DFT results

Formula & Symmetry & Case & Functional & Remark & Result & measured \\
\hline
ordered Mg0.75Zn0.25S & P3m1 & (11-20) face & r2SCAN meta-GGA & - & surface energy 0.58 J/m2 & - \\
IrLi & P-6m2 & - & r2SCAN meta-GGA & - & magnetic moment 0.00 μB/atom & - \\
NaCsSi2O5 & Pna21 & - & r2SCAN meta-GGA & - & bulk modulus 38 GPa & - \\
PtRh4 & Immm & - & r2SCAN meta-GGA & - & magnetic moment 0.00 μB/atom & - \\
orthorhombic MgSiN2 & Pna21 & interstitial Na & r2SCAN meta-GGA & - & volume that one added Na atom takes up 15.6 Å³; change of the cell's net moment with one Na atom added 0.00 μB & - \\
BiRhSm & Pnma & (210) face & the study of adsorption in BEEF-vdW (on RPBE's structures) & - & spread of the adsorption energy of H over BEEF-vdW's ensemble 0.07 eV; spread of the adsorption energy of OOH over BEEF-vdW's ensemble 0.40 eV; spread of the adsorption energy of H less that of OOH over BEEF-vdW's ensemble 0.37 eV & - \\
Sn3Sb4 & R-3m & (0001) face & RPBE & - & work function 4.11 eV & - \\
Al6TaHf & P4/mmm & - & r2SCAN meta-GGA & - & magnetic moment 0.00 μB/atom & - \\
Ir2NiO6 & P321 & - & r2SCAN meta-GGA & - & largest atomic moment 1.02 μB; magnetisation 0.22 T; size of the spin polarisation at Fermi level 19 %; lead of parallel spins over the best other order -20 meV per magnetic atom & - \\
Mn5Fe5Ga2 & Cm & - & r2SCAN meta-GGA & - & formation energy -0.02 eV/atom & - \\
Bi2O6Se & C2/c & - & r2SCAN meta-GGA & - & depth of the self-trapped hole's level 0.91 eV; hole self-trapping energy 0.29 eV & - \\
ZnNi2Tb2 & Immm & (013) face, spin-unpolarized & DFT (PBEsol) & - & work function 3.29 eV & - \\
OsLaNaH6 & F-43m & neutral vacant lanthanum site & r2SCAN meta-GGA & - & change of the net moment by a vacancy 3 μB & - \\
HfP & P-6m2 & - & r²SCAN+rVV10 & - & formation energy -1.26 eV/atom & - \\
anatase TiO2 & I41/amd & - & r²SCAN+rVV10 & - & volume 11.3 Å³/atom & volume 11.36 Å³/atom (diffraction) \\
TaDy3O7 & C2221 & - & r2SCAN meta-GGA & - & formation energy -3.75 eV/atom & - \\
MgSbO2Cl & P21/m & - & r2SCAN meta-GGA & - & volume 16.4 Å³/atom & - \\
AlB15Se16 & Cm & - & r²SCAN+D4 & - & density 4.48 g/cm³; energy above competing phases 69 meV/atom & - \\
InSbSe & P-3m1 & - & r²SCANh & - & formation energy -0.47 eV/atom & - \\
Ti2S3 & C2/m & - & r²SCAN+rVV10 & - & formation energy -1.65 eV/atom & - \\
Bi2SnCd & I-42d & - & r²SCAN+rVV10 & with most of the surface rearranged & elongation of the equilibrium shape 1.04; flatness of the equilibrium shape 1; share of the equilibrium shape on its main form of face 49 %; mean surface energy of the equilibrium shape 0.448 J/m²; formation energy of a 5 nm particle 0.212 eV per atom; sphericity of the equilibrium shape 0.97 & - \\
LaNbO6Te & P-1 & (1-10) face & r2SCAN meta-GGA & - & surface energy 0.71 J/m2 & - \\
NiBi2O6 & P42/mnm & - & r²SCAN+U & - & volume 12.6 Å³/atom & - \\
CNSF5 & Pnma & (210) face, same orientation, cut at a different position & r²SCAN+rVV10 & - & surface energy 0.10 J/m2 & - \\